Formula  Symmetry  Case  experiment  Functional  Average volume per atom [A^3/atom]
ordered W0.5Mo0.5Te2  P21/m, No. 11  -  -  PBE+D3(BJ)  24.5
SnZrNb2O8  Pmm2, No. 25  -  -  SevenNet-0 (machine-learned potential)  12.0
Cd2Mg6S5Se3  P3m1, No. 156  under biaxial strain of +3% in the (0001) plane  -  PET-OMAD-S+D3(BJ) (machine-learned potential)  24.3
LaTeCl  P4/nmm, No. 129  under uniaxial strain of -1.2% in the [110] direction  -  DFT (PBEsol)  27.2
HfTiSi2  Pmc21  -1.2% uniaxial strain along [100]  -  CHGNet 0.3.0 (machine-learned potential)  16.1
GaAl5P6  P3m1, No. 156  -  -  DFT (PBEsol)  20.4
willemite-II Si3N4  -  under uniaxial strain of +1% in the [001] direction  unstrained Si3N4 (P63/m): volume 10.42 Å³/atom (diffraction)  DFT (PBE)  9.8
antifluorite Mg2Si  -  -  volume 21.34 Å³/atom (diffraction)  r2SCAN meta-GGA  21.2